Calculated properties

* ZrAu$_{2}$ in I4/mmm, No. 139: revPBE+D3 net moment 0.00 μB/atom
* FeB-type YNi: revTPSS volume 19.6 Å³/atom; vs expt.: volume = 20.34 Å³/atom (diffraction)
* Cs$_{2}$Sb in Pnma, No. 62, geometry optimized at the r²SCAN+rVV10 level: PBE0 computed least direct gap 1.63 eV
* wurtzite BeO in P63mc, on the r2SCAN structure: QSGW with the vertex computed band gap 11.61 eV; vs expt.: band gap = 10.6 eV
* PdCrO2 in R-3m: optB86b-vdW bulk modulus 177 GPa
* K$_{2}$AgIn$_{3}$Se$_{6}$ in C2/c, No. 15: r2SCAN meta-GGA energy of formation -0.93 eV/atom
* zinc-blende GaAs in F-43m, on the r2SCAN+rVV10 structure: r2SCAN meta-GGA (remark: of the electrons alone, at long wavelengths) refractive index 3.38, birefringence 0.000; vs expt.: refractive index = 3.5 (approximate)
* rock salt TmAs in Fm$\bar{3}$m, No. 225: r2SCAN meta-GGA lattice constant a 5.718 Å; vs expt.: a = 5.711 Å (NaCl type)